Calculated properties

We ran GGA-PBEsol on ordered NbAs0.25P0.75 (space group Pmm2) (ε_biax = -4.5% in the (001) plane, all other strains zero) (remark: without LO-TO splitting) and found that its highest phonon wavenumber at q = 0 (without LO–TO splitting) is 445 cm⁻¹. We ran GFN1-xTB (tight binding) on AlGa2P2As (space group P-3m1) (remark: without LO-TO splitting) and found that its highest phonon wavenumber at q = 0 (without LO–TO splitting) is 232 cm⁻¹. We ran PBEsol+SOC on HfAg3KSe4 (space group P-43m) (remark: without LO-TO splitting) and found that its highest phonon wavenumber at q = 0 (without LO–TO splitting) is 256 cm⁻¹. We ran GGA-PBEsol on Ca2La4CoNi3 (space group Cm) (+2% biaxial strain in the (001) plane) (remark: without LO-TO splitting) and found that its highest phonon wavenumber at q = 0 (without LO–TO splitting) is 162 cm⁻¹. When Hf3Zr (space group P-6m2) is calculated with HSE06 (remark: without LO-TO splitting), the highest phonon wavenumber at q = 0 (without LO–TO splitting) is 132 cm⁻¹. When CsHS (space group I4/m) is calculated with GGA-PBEsol (remark: without LO-TO splitting), the highest phonon wavenumber at q = 0 (without LO–TO splitting) is 2322 cm⁻¹. When FeNiZn2 (space group P4/mmm) is calculated with HSE06 (remark: without LO-TO splitting), the highest phonon wavenumber at q = 0 (without LO–TO splitting) is 246 cm⁻¹. When α-FeBiO3 (-1.5% [0001] uniaxial strain, lateral dimensions fixed) is calculated with r²SCAN (remark: without LO-TO splitting), the highest phonon wavenumber at q = 0 (without LO–TO splitting) is 636 cm⁻¹. Experiment gives unstrained FeBiO3 (rhombohedral R3c) a highest zone-centre phonon of 525 cm⁻¹ (bulk sample, E mode, Raman spectroscopy). We ran r²SCAN on CdSnS2 (space group P-3m1) (in the SnHgS2 lattice) (remark: without LO-TO splitting) and found that its highest phonon wavenumber at q = 0 (without LO–TO splitting) is 336 cm⁻¹. When AgNaF2 (space group P21/m) (-1% [100] uniaxial strain) is calculated with r²SCAN+D3(BJ) (remark: without LO-TO splitting), the highest phonon wavenumber at q = 0 (without LO–TO splitting) is 326 cm⁻¹. We ran r²SCAN on Sn4S5 (space group I4/m) (under biaxial strain of +1.2% in the (110) plane) (remark: without LO-TO splitting) and found that its highest phonon wavenumber at q = 0 (without LO–TO splitting) is 210 cm⁻¹. We ran GGA-PBEsol on PdBaGe3 (space group I4mm) (at 0.5 GPa) (remark: without LO-TO splitting) and found that its highest phonon wavenumber at q = 0 (without LO–TO splitting) is 207 cm⁻¹. When PdCsBr3 (space group C2/m) is calculated with GGA-PBEsol (remark: without LO-TO splitting), the highest phonon wavenumber at q = 0 (without LO–TO splitting) is 267 cm⁻¹. We ran PET-OMAD-S (machine-learned potential) on Sn2GeSi7 (space group R3m) (remark: without LO-TO splitting) and found that its highest phonon wavenumber at q = 0 (without LO–TO splitting) is 469 cm⁻¹. We ran LDA on Sc2SiSe (space group R-3m) (remark: without LO-TO splitting) and found that its highest phonon wavenumber at q = 0 (without LO–TO splitting) is 367 cm⁻¹. When SnHf2S2Se4 (space group P3m1) (+2% [11-20] uniaxial strain, lateral dimensions fixed) is calculated with r²SCAN+D3(BJ) (remark: without LO-TO splitting), the highest phonon wavenumber at q = 0 (without LO–TO splitting) is 324 cm⁻¹. We ran MACE-MPA-0 (machine-learned potential) on Ag2Ga2SeTe3 (space group C2) (remark: without LO-TO splitting) and found that its highest phonon wavenumber at q = 0 (without LO–TO splitting) is 200 cm⁻¹. When C2Cl4S2 (space group P21/c) (at 3 GPa) is calculated with HSE06+D3(BJ) (remark: without LO-TO splitting), the highest phonon wavenumber at q = 0 (without LO–TO splitting) is 898 cm⁻¹. When elpasolite BiAgCs2Cl6 is calculated with WC (remark: without LO-TO splitting), the highest phonon wavenumber at q = 0 (without LO–TO splitting) is 273 cm⁻¹. Experimentally, it has a highest zone-centre phonon of 280 cm⁻¹ (single crystal, Raman spectroscopy at 532 nm). We ran vdW-DF2 on LiSeAsS (space group Pm) (remark: without LO-TO splitting) and found that its highest phonon wavenumber at q = 0 (without LO–TO splitting) is 368 cm⁻¹. When SnPdTi (space group F-43m) (in the HfPdSn lattice) is calculated with PET-MAD-S 1.6 (machine-learned potential) (remark: without LO-TO splitting), the highest phonon wavenumber at q = 0 (without LO–TO splitting) is 189 cm⁻¹. When anti-CdI2-type Ti2O (applied [11-20]–[1-100] shear of +4.5%) is calculated with GGA-PBEsol (remark: without LO-TO splitting), the highest phonon wavenumber at q = 0 (without LO–TO splitting) is 520 cm⁻¹. We ran r²SCAN on CdZnBe2S4 (space group Pm) (remark: without LO-TO splitting) and found that its highest phonon wavenumber at q = 0 (without LO–TO splitting) is 573 cm⁻¹. When ordered In0.25Ga0.75N (space group P3m1) is calculated with GGA-PBEsol (remark: without LO-TO splitting), the highest phonon wavenumber at q = 0 (without LO–TO splitting) is 707 cm⁻¹.